DFT (PBE) gives WC-type TaC a volume of 12 Å3/atom. Experiment gives TaC (Fm-3m) a volume of 11.04 Å³/atom (diffraction).

DFT (PBEsol) predicts that BiNb2Ge2Sb in P4mm (+1.6% isotropic strain within the (100) plane) has a volume of 20 Å3/atom.

DFT (PBE) predicts that Hf5NbN6 in P-3m1 (+1% isotropic strain within the (0001) plane) has a volume of 12 Å3/atom.

DFT (r2SCAN) predicts that CsTlCl3 in Fm-3m (-2% isotropic strain within the (001) plane) has a volume of 34 Å3/atom.